DFT results

Sr3ThAl8 [Pmma, orthorhombic] by r2SCAN meta-GGA => average volume per atom 24 A^3/atom
ordered Ba0.5Ca0.5Bi3 [Fm-3m, cubic] by r2SCAN meta-GGA => average volume per atom 32 A^3/atom
CaFe3Co2 [P6/mmm] by r2SCAN meta-GGA => average volume per atom 15 A^3/atom
Ta2CS [P3m1, trigonal] by r2SCAN meta-GGA => average volume per atom 15 A^3/atom
Tb3Pd3Ga8 [Cmcm, orthorhombic] by r2SCAN meta-GGA => average volume per atom 18 A^3/atom
MnO2 [Fd-3m] by r2SCAN+U => average volume per atom 11 A^3/atom [experiment: MnO2 (P42/mnm): volume = 9.25 Å³/atom (diffraction)]
K2Ca9Ni6Ru18P24 [C222, orthorhombic] by r2SCAN meta-GGA => average volume per atom 17 A^3/atom
CuCdGaS3 [I-42d] by r2SCAN meta-GGA => average volume per atom 21 A^3/atom